First-principles data

r2SCAN+rVV10 gives La2ScZrSb4 (P2/m) a V/N of 29 Å^3/atom.
r2SCAN+rVV10 gives Tl3At2Br (Immm, No. 71) an enthalpy of formation of -0.7 eV/atom.
r2SCAN+rVV10 predicts that SnSrOTe (Pbcm, No. 57) has a ⟨V_Bader⟩(Sr) of 19.9 Å3, a ⟨V_Bader⟩(Sn) of 25.9 Å3, a ⟨V_Bader⟩(O) of 16.1 Å3 and a ⟨V_Bader⟩(Te) of 48.4 Å3.
DFT-HSE06 gives lanthanum cobalt manganese oxide (R-3, No. 148) a calculated smallest direct band-gap energy Eg,dir of 3.01 eV.
DFT-r2SCAN predicts that Al10Cr (Fd-3m, No. 227) has a partial DOS of Cr 3d states at EF per eV and Cr atom of 0.99 and a partial DOS of Al 3p states at EF per eV and Al atom of 0.21.
DFT-r2SCAN gives Ga2ZnPtSc4 (R-3m, No. 166) a total DOS at the Fermi energy calculated with SOC of 0.41 per eV per atom.
r2SCAN+rVV10 predicts that C19H12ClN5O2S (P-1) has an occupation n_2p per C atom of 2.6, a barycentre of the filled part of the C 2p band referenced to the valence band edge Ev of -5.63 eV, an occupation n_1s per H atom of 0.7, a barycentre of the filled part of the H 1s band referenced to the valence band edge Ev of -6.58 eV, an occupation n_2p per O atom of 4.2 and a barycentre of the filled part of the O 2p band referenced to the valence band edge Ev of -5.60 eV.
r2SCAN+rVV10 predicts that Ga4AuSe7 (Pmn2_1, No. 31) has a V/N of 27 Å^3/atom.
DFT-r2SCAN gives InHf4Sc (Cmmm, No. 65) a saturation magnetization of 0.040 T and a P(EF) of 24 %.
DFT-HSE06 predicts that RbNaMg2P2 (P4mm) has a calculated electronic band gap of 2.0 eV.
DFT-r2SCAN gives GaPO4 (I-4) a r2SCAN gap without SOC of 5.57 eV. Experimentally, GaPO4 (P3121) has a band gap of 7.1 eV.
r2SCAN+rVV10 predicts that C24H30N4O6P2 (P-1, No. 2) has a band gap pressure coefficient of -137 meV/GPa, a calculated band-gap deformation potential dE_g/d ln V of 2.05 eV, a calculated direct-gap volume deformation potential aV of 2.05 eV and a bulk modulus of 14.9 GPa.
r2SCAN+rVV10 gives Ba7As4O (C2/m, No. 12) an elastic modulus c11 of 50.2 GPa, an elastic modulus c12 of 15.9 GPa, an elastic modulus c13 of 15.4 GPa, an elastic modulus c22 of 56.8 GPa, an elastic modulus c23 of 30.4 GPa and an elastic modulus c33 of 46.4 GPa.
DFT-r2SCAN gives Zn3Ti2Sc (P4/mmm, No. 123) an average spin moment ms per Ti site including the moments it induces of 0.85 μ_B.
r2SCAN+rVV10 predicts that CuLaTe2 (P2/m, No. 10) has an occupation n_5d per La atom of 2.0, an occupation n_4f per La atom of 0.2, a barycentre of the filled part of the La 4f band referenced to the valence band edge Ev of -1.40 eV, an occupation n_3d per Cu atom of 9.8, a barycentre of the filled part of the Cu 3d band referenced to the valence band edge Ev of -2.28 eV and an occupation n_5s per Te atom of 1.7.
DFT-r2SCAN gives C14H30N4O10 (P-1, No. 2) a r2SCAN gap without SOC of 3.51 eV.
DFT-r2SCAN gives VTaP (Pnma, No. 62) a width of the photon-energy range with hyperbolic dispersion of 0.00 eV and an average imaginary part of the interband relative permittivity (800–2500 nm) of 45.
DFT-HSE06 predicts that titanium(IV) pyrophosphate (P2_1/c, No. 14) has a calculated electronic band gap of 4.6 eV.
r2SCAN+rVV10 predicts that NbFeTe5 (Cmcm, No. 63) has a Fe-projected spin moment magnitude from a calculation with spin-orbit coupling of 2.50 μ_B.
r2SCAN+rVV10 predicts that Ba3Tl2I8 (C2/m, No. 12) has a barycentre of the filled part of the I 5p band referenced to the valence band edge Ev of -1.19 eV.
r2SCAN+rVV10 gives ReH7C2O5 (P-1, No. 2) a mean Bader effective charge QB of Re of 3.00 e, a mean Bader effective charge QB of H of 0.15 e, a mean Bader effective charge QB of C of 0.40 e and a mean Bader effective charge QB of O of -0.98 e.
DFT-HSE06 predicts that NbNaOCl4 (C2, No. 5) has a calculated smallest direct band-gap energy Eg,dir of 3.62 eV and a calculated E_gap with SO coupling of 3.53 eV.
DFT-r2SCAN predicts that La3NiSn3Ge2 (P-62m) has an average imaginary part of the interband relative permittivity (800–2500 nm) of 38.
DFT-r2SCAN predicts that In6IrSr2 (P-3m1, No. 164) has an imaginary part of the interband dielectric function at 3 eV of 13 and an imaginary part of the interband dielectric function at 5 eV of 4.6.
DFT-r2SCAN predicts that calcium pyrotantalate (C2/m, No. 12) has a ratio of bulk to shear moduli (K/G) of 2.99, a longitudinal acoustic velocity of 5.18 km/s, a transverse speed of sound of 2.49 km/s, an average sound velocity of 2.80 km/s, a Debye characteristic temperature of 330 K and a κph,min of 0.89 W/m-K.
DFT-r2SCAN gives AgSb (C2/m, No. 12) a V/N of 24 Å^3/atom.
DFT-r2SCAN predicts that NbIr2Si (Cmcm, No. 63) has a V/N of 15 Å^3/atom.
DFT-r2SCAN gives SnGaAu2Sr (P4/nmm, No. 129) a partial DOS of Sr 4d states at EF per eV and Sr atom of 0.44, a partial DOS of Au 5d states at EF per eV and Au atom of 0.10, a partial DOS of Ga 4s states at EF per eV and Ga atom of 0.061, a partial DOS of Ga 4p states at EF per eV and Ga atom of 0.62, a partial DOS of Sn 5s states at EF per eV and Sn atom of 0.11 and a partial DOS of Sn 5p states at EF per eV and Sn atom of 0.40.
DFT-r2SCAN gives ordered Mg0.5Zn1.5Cu (Cmcm, No. 63) a partial DOS of Cu 3d states at EF per eV and Cu atom of 0.063 and a partial DOS of Zn 3d states at EF per eV and Zn atom of 0.006.
DFT-r2SCAN gives Ba4RhAu (P21/c) a ρλ figure of merit along the worst transport axis of 68.5 ×10⁻¹⁶ Ω m².
DFT-r2SCAN predicts that titanium sesquisulfide (C2/c, No. 15) has a V/N of 17 Å^3/atom.
r2SCAN+rVV10 predicts that BaCaTe2 (Pmmn) has an occupation n_5p per Ba atom of 6.0, a barycentre of the filled part of the Ba 5p band referenced to the valence band edge Ev of -12.67 eV, an occupation n_5s per Te atom of 1.9, a barycentre of the filled part of the Te 5s band referenced to the valence band edge Ev of -9.65 eV, an occupation n_5p per Te atom of 5.4 and a barycentre of the filled part of the Te 5p band referenced to the valence band edge Ev of -1.29 eV.